Q: What does PET-OMat-S (machine-learned potential) give for ordered CsAuTe₂.₅Se₀.₅ (C2, No. 5)?
A: The bulk modulus is 10 GPa.

Task: estimate the SevenNet-0 (machine-learned potential) result for BaY2O3 (C2/m).
Answer: elastic Debye temperature 312.6 K

Task: estimate the HSE06 result for Pd7Zn (Fm-3m).
Answer: volume 15 Å³ per atom

Q: What does PBEsol+D3(BJ) give for ordered K₀.₇₅Rb₀.₂₅SrBi (I4mm, No. 107) (remark: doubtful: it includes the strain energy of another functional's geometry)?
A: The formation energy is -0.6 eV per atom.

Task: estimate the r2SCAN result for BaTl2S2Se2 (Cccm).
Answer: density 5.862 g/cm³, mean distance to the nearest neighbour 2.665 Å, lattice constant a 6.882 Å, lattice constant b 11.25 Å, lattice constant c 11.24 Å and mean distance from the Tl site to its 4 nearest neighbours 2.637 Å

Q: What does PBEsol give for TaCo₂Sb₂ (P3̄m1, No. 164)?
A: The lowest optical phonon at the zone centre (negative if imaginary) is 98.37 cm⁻¹.

Q: What does PBEsol give for SrCa₅Se₆ (C2/m, No. 12)?
A: The hole mass (harmonic mean over directions) is 0.380 m_e, the shear modulus (Hill average) is 33.50 GPa, the Young's modulus (Hill average) is 82.39 GPa, the Poisson's ratio (Hill average) is 0.230 and the longitudinal speed of sound in a polycrystal is 4.853 km/s.

Q: What does PET-OMAD-S (machine-learned potential) give for CaYPt₂Cd (C2, No. 5)?
A: The volume is 21 Å³ per atom.

Q: What does BEEF-vdW give for La₂AlSi (Amm2, No. 38)?
A: The volume is 27 Å³ per atom.

Task: estimate the HSE06 result for ordered Mg₀.₅Cd₁.₅SnO₄ (R3̄m, No. 166).
Answer: calculated band gap 2.1 eV

Task: estimate the HSE06 result for TaMo8 (I4/mmm) (remark: without LO-TO splitting).
Answer: highest zone-center phonon frequency 296 cm⁻¹

Q: What does PET-OMat-S (machine-learned potential) give for PdZnIn₄ (P4/mmm, No. 123)?
A: The formation energy is -0.2 eV per atom.

Q: What does r²SCAN+rVV10 give for r-BN (R3m, No. 160)?
A: The calculated smallest direct gap is 5.379 eV.
In the lab, BN (hexagonal (layered), P63/mmc) shows a smallest direct gap of 6.42 eV (film, 300 K, photocurrent excitation spectroscopy).

Q: What does HSE06 give for Zr₃GeO₈ (I4̄2m, No. 121)?
A: The calculated band gap is 5.8 eV.

Task: estimate the HSE06 result for ZrTiZn (P4/mmm, No. 123).
Answer: formation energy -0.1 eV per atom

Task: estimate the r2SCAN result for Cs₂PtI₂Br₂ (Pmm2, No. 25) (remark: doubtful).
Answer: hole mass (harmonic mean over directions) 3.397 m_e

Q: What does PBEsol give for V4GeTe8 (F-43m)?
A: The bulk modulus is 57 GPa.

Task: estimate the PBEsol result for ordered Rb₀.₆Na₀.₄I (Immm, No. 71).
Answer: formation energy -1.5 eV per atom

Q: What does SevenNet-0 (machine-learned potential) give for ordered Cd₀.₂₅Hg₀.₂₅Zn₀.₅S (Cm, No. 8)?
A: The volume is 23 Å³ per atom.

Q: What does PBEsol give for ScC2 (P6/mmm)?
A: The density is 4.675 g/cm³, the mean distance to the nearest neighbour is 1.878 Å, the lattice constant a is 2.758 Å, the lattice constant c is 3.719 Å and the mean distance from the C site to its 3 nearest neighbours is 1.592 Å.

Task: estimate the r2SCAN result for ordered ZnS₀.₅Te₀.₅ (R3m, No. 160) (+3.6% [0001]/[11̄00] shear strain).
Answer: lowest optical phonon at the zone centre (negative if imaginary) 36.26 cm⁻¹

Task: estimate the PBEsol+SOC result for Ag₂CuSi (P4/mmm, No. 123).
Answer: density of states within about 0.2 eV of the Fermi level 0.320 states/eV per atom and mean Fermi velocity 9.193 10⁵ m/s

Q: What does LDA give for ordered RbIn₀.₅Ga₀.₅S₂ (P2/m, No. 10) (remark: doubtful: it includes the strain energy of another functional's geometry)?
A: The formation energy is -1.0 eV per atom.

Q: What does HSE12 give for ordered Sn₀.₁Si₀.₃Ge₀.₆ (Cm, No. 8)?
A: The volume is 23 Å³ per atom.

Task: estimate the HSE06 result for ZrAlZn (I4mm, No. 107) (remark: without LO-TO splitting).
Answer: highest zone-center phonon frequency 267 cm⁻¹

Q: What does r2SCAN give for HfPb (Cmcm, No. 63) (remark: without LO-TO splitting)?
A: The highest zone-center phonon frequency is 149 cm⁻¹.

Q: What does SG4 give for YScInN3 (P3m1) (-0.75% biaxial strain in the (10-10) plane)?
A: The energy relative to the unstrained cell is 1.802 meV/atom and the mean in-plane stress, positive in tension is -2.957 GPa.

Q: What does PET-OMAD-S (machine-learned potential) give for Hf₄GeC₃ (Pm3̄m, No. 221)?
A: The bulk modulus is 229 GPa.

Task: estimate the r2SCAN result for K2SrMgP2 (P-4m2).
Answer: lowest optical phonon at the zone centre (negative if imaginary) 64.17 cm⁻¹

Task: estimate the PET-OMat-S (machine-learned potential) result for Pd₂Si₃ (P6₃/mmc, No. 194) (+2.4% uniaxial deformation along [0001]).
Answer: volume 16 Å³ per atom

Task: estimate the PBEsol result for ordered Ga₀.₂Al₀.₈As₀.₈P₀.₂ (I4̄m2, No. 119).
Answer: bulk modulus 75 GPa

Task: estimate the DD-r²SCANH result for SiO₂ (P2₁/c, No. 14) ((100) in-plane biaxial strain of +1.5%).
Answer: calculated smallest direct gap 10.51 eV
Experiment gives unstrained SiO2 (P42/mnm) an optical gap of 8.75 eV (single crystal, 290 K, optical absorption threshold).